Calculated properties

MgTeMoO6 [P21212], +2% biaxial strain in the (001) plane | r2SCAN+rVV10 | lattice parameter along the a axis: 5.118 Å | b-axis length: 5.353 Å | c: 8.700 Å | mass per unit volume: 4.791 g/cm^3 | ⟨dNN⟩: 1.850 Å | distance from molybdenum to the closest atom in its first coordination shell: 1.712 Å [expt.: MgTeMoO6 (P21212): a = 5.038, b = 5.269, c = 8.899 Å (296 K, diffraction, on the paper's own axes)]
CO2 phase I | HSE06+D3 | lattice parameter along the a axis: 5.664 Å | mass per unit volume: 1.609 g/cm^3 | ⟨dNN⟩: 1.162 Å | distance from carbon to the closest atom in its first coordination shell: 1.162 Å | distance from C to its farthest first-shell neighbor: 1.162 Å [expt.: a = 5.63 Å (C2 type), density 1.56 g/cm³ (solid, solid)]
LaCrC2 [Amm2, #38], under an applied pressure of 4 GPa | GGA-PBEsol | lattice parameter along the a axis: 4.024 Å | b-axis length: 4.620 Å | c: 5.917 Å | mass per unit volume: 6.489 g/cm^3 | ⟨dNN⟩: 1.865 Å | distance from carbon to the closest atom in its first coordination shell: 1.439 Å
Rb3MnO4 [I-42m, #121] | HSE06 | lattice parameter along the a axis: 6.798 Å | c: 7.319 Å | mass per unit volume: 3.685 g/cm^3 | ⟨dNN⟩: 2.122 Å | distance from rubidium to the closest atom in its first coordination shell: 2.749 Å | distance from Rb to its farthest first-shell neighbor: 3.024 Å
HfCl4 [P2/c] | rev-vdW-DF2 | lattice parameter along the a axis: 6.286 Å | b-axis length: 7.355 Å | c: 6.174 Å | mass per unit volume: 3.936 g/cm^3 | ⟨dNN⟩: 2.381 Å | lattice angle β of the conventional cell: 108.8 ° [expt.: a = 6.327, b = 7.377, c = 6.2 Å (diffraction, on the paper's own axes), density 3.9 g/cm³]
MnIrCoSn [F-43m, #216] | GGA-PBEsol | lattice parameter along the a axis: 6.108 Å | mass per unit volume: 12.38 g/cm^3 | ⟨dNN⟩: 2.645 Å
W2CoAl3 [R-3m, #166] | r²SCAN | lattice parameter along the a axis: 4.981 Å | c: 11.34 Å | mass per unit volume: 10.38 g/cm^3 | ⟨dNN⟩: 2.483 Å
Ta3Rh5 [Cmmm, #65], (010) in-plane biaxial strain of +2.4% | r²SCAN | lattice parameter along the a axis: 7.757 Å | b-axis length: 7.909 Å | c: 4.059 Å | mass per unit volume: 14.10 g/cm^3 | ⟨dNN⟩: 2.704 Å | distance from tantalum to the closest atom in its first coordination shell: 2.660 Å
FeCo3Pt [P2_1/m, #11], (001) in-plane biaxial strain of -1.5% | GGA-PBEsol | lattice parameter along the a axis: 5.591 Å | b-axis length: 3.543 Å | c: 5.805 Å | mass per unit volume: 12.36 g/cm^3 | ⟨dNN⟩: 2.425 Å | distance from cobalt to the closest atom in its first coordination shell: 2.372 Å
L12 TmIn3 | GGA-PBEsol | lattice parameter along the a axis: 4.554 Å | mass per unit volume: 9.026 g/cm^3 | ⟨dNN⟩: 3.220 Å [expt.: a = 4.561 Å (diffraction)]
BaNiO3-type BaTiSe3, -1% uniaxial deformation along [0001] | r²SCAN | lattice parameter along the a axis: 7.096 Å | c: 5.995 Å | mass per unit volume: 5.362 g/cm^3 | ⟨dNN⟩: 2.753 Å | distance from barium to the closest atom in its first coordination shell: 3.548 Å | distance from Ba to its farthest first-shell neighbor: 3.619 Å [expt.: unstrained BaTiSe3 (2H-BaNiO3 type, P63/mmc): a = 7.054, c = 6.033 Å]
W5Si3 [I4/mcm], at 12 GPa | r²SCAN | lattice parameter along the a axis: 9.510 Å | c: 4.862 Å | mass per unit volume: 15.16 g/cm^3 | ⟨dNN⟩: 2.477 Å | distance from tungsten to the closest atom in its first coordination shell: 2.431 Å | distance from W to its farthest first-shell neighbor: 3.172 Å [expt.: W5Si3 (W5Si3-type, D8m, I4/mcm) at ambient pressure: density 14.56 g/cm³ (X-ray); W5Si3 (tetragonal, I4/mcm) at ambient pressure: a = 9.645 Å]
Pb3O4 [Pbam, #55] | HSE06 | lattice parameter along the a axis: 7.143 Å | b-axis length: 9.945 Å | c: 3.438 Å | mass per unit volume: 9.322 g/cm^3 | ⟨dNN⟩: 2.204 Å | distance from oxygen to the closest atom in its first coordination shell: 2.143 Å [expt.: Pb3O4 (minium, P42/mbc): density 9.1 g/cm³ (given as specific gravity)]
Fe2Pt5Ni3 [C2/m, #12] | GGA-PBEsol | lattice parameter along the a axis: 8.416 Å | b-axis length: 3.665 Å | c: 8.495 Å | mass per unit volume: 16.01 g/cm^3 | ⟨dNN⟩: 2.590 Å | lattice angle β of the conventional cell: 90.40 °
SrYFe2O5 [P4/mmm, #123] | r²SCAN | lattice parameter along the a axis: 3.879 Å | c: 7.321 Å | mass per unit volume: 5.551 g/cm^3 | ⟨dNN⟩: 2.097 Å
C16H28CuN2O2 [C2/c, #15] | HSE06+D3 | lattice parameter along the a axis: 10.94 Å | b-axis length: 9.756 Å | c: 16.02 Å | mass per unit volume: 1.344 g/cm^3 | ⟨dNN⟩: 1.140 Å | lattice angle β of the conventional cell: 95.94 °
Cs2SeS2 [Cmc2_1, #36], -2% uniaxial deformation along [001] | HSE06 | lattice parameter along the a axis: 7.910 Å | b-axis length: 11.23 Å | c: 8.167 Å | mass per unit volume: 3.745 g/cm^3 | ⟨dNN⟩: 2.745 Å | distance from sulfur to the closest atom in its first coordination shell: 2.214 Å
AgCu2Cl4 [P-42m, #111], under an applied pressure of 1 GPa | r²SCAN | lattice parameter along the a axis: 5.170 Å | c: 5.909 Å | mass per unit volume: 3.961 g/cm^3 | ⟨dNN⟩: 2.309 Å
Cs2ScI5 [P4/mmm] | HSE06 | lattice parameter along the a axis: 8.464 Å | c: 5.780 Å | mass per unit volume: 3.791 g/cm^3 | ⟨dNN⟩: 3.196 Å | distance from iodine to the closest atom in its first coordination shell: 2.871 Å | distance from I to its farthest first-shell neighbor: 2.890 Å
Co6GaAl5 [Cmmm, #65], (001) in-plane biaxial strain of +0.5% | r²SCAN | lattice parameter along the a axis: 4.018 Å | b-axis length: 12.05 Å | c: 5.631 Å | mass per unit volume: 6.800 g/cm^3 | ⟨dNN⟩: 2.448 Å | distance from cobalt to the closest atom in its first coordination shell: 2.443 Å
Au2SnS2Se [Cmc21] | GGA-PBEsol (remark: doubtful) | lattice parameter along the a axis: 11.60 Å
RbYbO2 [R-3m, #166] | HSE06 | lattice parameter along the a axis: 3.400 Å | c: 19.44 Å | mass per unit volume: 7.436 g/cm^3 | ⟨dNN⟩: 2.416 Å [expt.: a = 3.41, c = 19.24 Å (diffraction), density 7.4 g/cm³]
Ni3N [P6_322, #182] | r²SCAN | lattice parameter along the a axis: 4.572 Å | c: 4.241 Å | mass per unit volume: 8.221 g/cm^3 | ⟨dNN⟩: 1.865 Å | distance from nickel to the closest atom in its first coordination shell: 1.865 Å | distance from Ni to its farthest first-shell neighbor: 1.865 Å [expt.: a = 4.594, c = 4.325 Å (powder X-ray diffraction); Ni3N (hexagonal, P6322): density 7.66 g/cm³]
CoNiPt2 [Pmmm, #47], Pmmm ordered phase, 50% dissimilar pairs | GGA-PBEsol | lattice parameter along the a axis: 2.664 Å | b-axis length: 3.620 Å | c: 16.02 Å | mass per unit volume: 16.37 g/cm^3 | ⟨dNN⟩: 2.613 Å
C4H12F4O2Se2Sn2 [P-1, #2], -2.4% uniaxial deformation along [100] | HSE06+D3 | lattice parameter along the a axis: 5.719 Å | b-axis length: 7.663 Å | c: 7.963 Å | mass per unit volume: 2.962 g/cm^3 | ⟨dNN⟩: 1.409 Å | distance from oxygen to the closest atom in its first coordination shell: 1.711 Å
RuInO4 [P2_1/c, #14], (001) in-plane biaxial strain of -1.5% | r²SCAN | lattice parameter along the a axis: 5.600 Å | b-axis length: 4.686 Å | c: 5.658 Å | mass per unit volume: 6.662 g/cm^3 | ⟨dNN⟩: 1.956 Å | distance from oxygen to the closest atom in its first coordination shell: 1.907 Å
TaHf7N4 [P3m1], -0.8% biaxial strain in the (0001) plane | r²SCAN | lattice parameter along the a axis: 3.175 Å | c: 20.60 Å | mass per unit volume: 13.72 g/cm^3 | ⟨dNN⟩: 2.240 Å | distance from nitrogen to the closest atom in its first coordination shell: 2.203 Å | distance from N to its farthest first-shell neighbor: 2.265 Å
36H-SiC | HSE06 | lattice parameter along the a axis: 3.074 Å | c: 90.47 Å | mass per unit volume: 3.238 g/cm^3 | ⟨dNN⟩: 1.882 Å | distance from carbon to the closest atom in its first coordination shell: 1.881 Å | distance from C to its farthest first-shell neighbor: 1.890 Å [expt.: a = 3.078, c = 90.65 Å (diffraction); SiC (4-layer polytype, P63mc): density 3.2 g/cm³ (ceramic, sintered, mixed 4H/6H, powder with 1.69 wt% O)]
FeSn4 [P4/mcc, #124] | GGA-PBEsol | lattice parameter along the a axis: 6.112 Å | c: 5.882 Å | mass per unit volume: 8.020 g/cm^3 | ⟨dNN⟩: 2.669 Å
A15 Mo3Al | r²SCAN | lattice parameter along the a axis: 4.950 Å | mass per unit volume: 8.619 g/cm^3 | ⟨dNN⟩: 2.548 Å | distance from aluminum to the closest atom in its first coordination shell: 2.767 Å | distance from Al to its farthest first-shell neighbor: 2.767 Å [expt.: a = 4.95 Å (A15), density 8.619 g/cm³ (X-ray)]
Ca2Cu2PAs [P-6m2, #187] | r²SCAN | lattice parameter along the a axis: 4.091 Å | c: 7.927 Å | mass per unit volume: 4.525 g/cm^3 | ⟨dNN⟩: 2.596 Å
SrCaS2O8 [R-3, #148], +1.6% uniaxial deformation along [0001] | HSE06 | lattice parameter along the a axis: 4.954 Å | c: 22.35 Å | mass per unit volume: 3.353 g/cm^3 | ⟨dNN⟩: 1.658 Å | distance from oxygen to the closest atom in its first coordination shell: 1.467 Å | distance from O to its farthest first-shell neighbor: 1.468 Å